Simulation summary

C18H12Br4 (No. 2), at 8 GPa / rev-vdW-DF2 / mean atomic volume 9.5 Å^3/atom
AgCd2InS4 (I-42m) / PET-MAD-S 1.6+D3(BJ) (machine-learned potential) / mean atomic volume 24.6 Å^3/atom
Ga5N2PSb2 (R3m), at 7.5 GPa / r2SCAN / mean atomic volume 17.0 Å^3/atom
FeCaSrBaS6 (No. 131) / PBEsol / mean atomic volume 22.4 Å^3/atom
Rh7Ti (No. 225), +1% biaxial strain in the (110) plane / SevenNet-l3i5 (machine-learned potential) / mean atomic volume 14.5 Å^3/atom
C10H16N2O2 (No. 2), at 1 GPa / rVV10 (remark: doubtful: the cell isn't fully relaxed) / mean atomic volume 7.6 Å^3/atom; vs lab value: C10H16N2O2 (P-1) at ambient pressure: volume = 8.25 Å³/atom (150 K, diffraction)
KSbF4 (No. 5) / r2SCAN / mean atomic volume 17.7 Å^3/atom; vs lab value: KSbF4 (Pmmn): volume = 17.79 Å³/atom (diffraction)
stannite copper zinc germanium selenide, +2.25% biaxial strain in the (110) plane / r2SCAN / mean atomic volume 22.4 Å^3/atom; vs lab value: unstrained Cu2ZnGeSe4 (I-42m): volume = 21.73 Å³/atom (diffraction)